[HSE] tetragonal BaMg3Te4 (P4/mmm, #123): theoretical smallest direct gap = 1.112 eV
[HSE] monoclinic Zr2SnS6 (C2/m, #12), in the Zr2TiS6 lattice: theoretical smallest direct gap = 1.806 eV
[HSE] orthorhombic AlB2N3 (Cmc21, #36), at p = 4 GPa: theoretical smallest direct gap = 6.085 eV
[HSE] PbTi2O5 (Pmmn), at 1.5 GPa: theoretical smallest direct gap = 3.779 eV
[revTPSS] rhombohedral CaPdH6 (R-3m, #166): theoretical smallest direct gap = 2.683 eV
[r2SCAN+D3(BJ)-ATM] orthorhombic YAgSSe (Cmm2, #35), +2.25% uniaxial deformation along [010]: theoretical smallest direct gap = 1.261 eV
[GGA-PBEsol] alpha-V2O5 (Pmmn), +3% uniaxial strain along [010]: theoretical smallest direct gap = 2.111 eV [measured: unstrained V2O5 (Pmmn): smallest direct gap = 2.3 eV (powder, diffuse reflectance)]
[mBJ] MgZnSSe (R3m), at 0.5 GPa: theoretical smallest direct gap = 3.098 eV
[HSE] orthorhombic Sn2HfSiO8 (Imm2, #44): theoretical smallest direct gap = 3.849 eV, hole mass (harmonic mean over directions) = 1.518 m_e
[HSE] tetragonal Sr4CaTe5 (I4/mmm, #139): theoretical smallest direct gap = 2.493 eV
[DD-RSH-CAM] GaPO2S2 (P1): theoretical smallest direct gap = 5.934 eV
[SOGGA] CdZn2O3 (P31m) (remark: doubtful: the gap is so narrow that the bands may be crossed or inverted): theoretical smallest direct gap = 0.086 eV
[HISS+SOC] rhombohedral Ga3AlP3As (R3m, #160): theoretical smallest direct gap = 2.703 eV
[r2SCAN+D3(BJ)] GaF (Imma): theoretical smallest direct gap = 0.385 eV
[HSE] orthorhombic B2NP (Pmn21, #31), -0.75% uniaxial deformation along [010]: theoretical smallest direct gap = 1.738 eV
[TASK] rhombohedral magnesium metastannate (R32, #155): theoretical smallest direct gap = 4.115 eV
[AM05] PbYAgS2Se (Cmcm), on the lattice of BaYAgS2Se: theoretical smallest direct gap = 1.405 eV
[HSE] HfZrO4 (P2/c): theoretical smallest direct gap = 5.857 eV
[AM05] tetragonal RbAgS (P4/nmm, #129): theoretical smallest direct gap = 0.692 eV
[HSE12] monoclinic MgWSe4 (C2/c, #15): theoretical smallest direct gap = 0.947 eV
[mBJ] geikielite (magnesium titanate): theoretical smallest direct gap = 4.659 eV [measured: band gap = 3.7 eV (298 K)]
[HSE] orthorhombic InAlBSb3 (Pmn21, #31): theoretical smallest direct gap = 0.711 eV, hole mass (harmonic mean over directions) = 0.124 m_e
[r2SCANh] triclinic NaTe (P-1, #2): theoretical smallest direct gap = 1.517 eV
[HSE] B3 magnesium sulfide: theoretical smallest direct gap = 4.557 eV
[sX-LDA] Sn2HfSiO6 (R3), -3% biaxial strain in the (0001) plane: theoretical smallest direct gap = 3.719 eV, energy relative to the unstrained cell = 26.28 meV/atom, mean in-plane stress, positive in tension = -9.590 GPa
[sX-LDA] tetradymite-type Sb2SeTe2 (R-3m), +2.25% shear strain between [1-100] and [0001] (remark: doubtful: the gap is so narrow that the bands may be crossed or inverted): theoretical smallest direct gap = 0.035 eV [measured: unstrained Sb2SeTe2 (R-3m): band gap = 0.34 eV (296 K, optical transmission)]
[r2SCAN50] rhombohedral SnSi3 (R3m, #160): theoretical smallest direct gap = 3.161 eV
[BEEF-vdW] InAlTe3 (C2/m): theoretical smallest direct gap = 0.633 eV
[GW (G0W0@PBEsol)] monoclinic SrCa5O6 (C2/m, #12), (001) biaxial strain, ε_∥ = -1.5%, ε_⊥ = 0: theoretical smallest direct gap = 5.971 eV
[r2SCAN+D3(BJ)] Mg2Zn3Se4Te (R3m): theoretical smallest direct gap = 1.167 eV
[r2SCAN+D3(BJ)] monoclinic Sb4Se3Te3 (Cm, #8): theoretical smallest direct gap = 0.233 eV
[GGA-PBEsol] InGaAl2N4 (P-42m), +2.4% biaxial strain in the (110) plane: theoretical smallest direct gap = 1.526 eV